Simulation summary

- NbWCN [P3m1]: DFT-PBEsol V/N 10.6 Å³/atom
- BePr3PS4 [P-43m]: PET-OMat-S (machine-learned potential) V/N 25.1 Å³/atom
- zinc blende CdTe [F-43m], at a pressure of 4 GPa: SevenNet-l3i5 (machine-learned potential) V/N 33.2 Å³/atom; vs lab value: CdTe (F-43m) at ambient pressure: volume = 34.01 Å³/atom (diffraction)
- Sc3AlB2N6 [Cm], at 5 GPa: DFT-PBE V/N 11.8 Å³/atom
- ZrMo2O8 [C2/c], under biaxial strain of -1.5% in the (010) plane: PET-OMat-S (machine-learned potential) V/N 13.5 Å³/atom; vs lab value: unstrained ZrMo2O8 (C2/c): volume = 13.00 Å³/atom (diffraction)
- Ba2CaWS6 [I4/m]: PET-MAD-S 1.6 (machine-learned potential) V/N 25.2 Å³/atom
- SrTiN2 [P4/nmm]: AM05 V/N 14.4 Å³/atom
- Ba4MgZr5O15 [Cmmm]: DFT-PBE V/N 14.8 Å³/atom
- PdNiGe2 [Pmn21], +1% uniaxial deformation along [010]: DFT-PBE V/N 15.3 Å³/atom
- KMgLuH6 [P3m1]: SevenNet-0 (machine-learned potential) (remark: doubtful: it relaxed to a cell whose proportions differ from the given one's by over 8%) V/N 10.6 Å³/atom
- Ti3NiPd2Ge3 [Amm2]: MACE-MPA-0 (machine-learned potential) V/N 15.2 Å³/atom
- RuCoPtSi6 [Imm2], +0.5% biaxial strain in the (100) plane: DFT-PBE V/N 14.8 Å³/atom
- HfWSe8 [P422]: RPBE V/N 24.3 Å³/atom
- HfNF [F-43m]: DFT (r2SCAN) V/N 11.2 Å³/atom
- wurtzite HgSe: revPBE+D3 V/N 29.3 Å³/atom; vs lab value: HgSe (F-43m): volume = 28.07 Å³/atom (diffraction)
- Sb4SeS [P-3m1]: r2SCAN+D3(BJ) V/N 27.2 Å³/atom